When tetragonal GeZr₂NbO₈ (space group No. 115) is calculated with MACE-MPA-0 (machine-learned potential), the formation energy is -2.7 eV/atom.
When beta-Si3N4 (space group P63/m) (+2% biaxial strain in the (0001) plane, other dimensions held) is calculated with GFN1-xTB (tight binding), the calculated band gap is 4.4 eV. In experiments on unstrained Si3N4 (amorphous), the band gap is 5.0 eV (298 K).
We ran PET-MAD-S 1.6 (machine-learned potential) on rock-salt SnTe (+2.4% uniaxial strain along [110]) and found that its volume is 33 Å³/atom. Measurements on unstrained SnTe (Fm-3m) find a volume of 31.45 Å³/atom (diffraction).
We ran MACE-MPA-0 (machine-learned potential) on Pb2ZrHfO6 (space group I4mm) and found that its lowest optical phonon at the zone centre (negative if imaginary) is -65.70 cm⁻¹.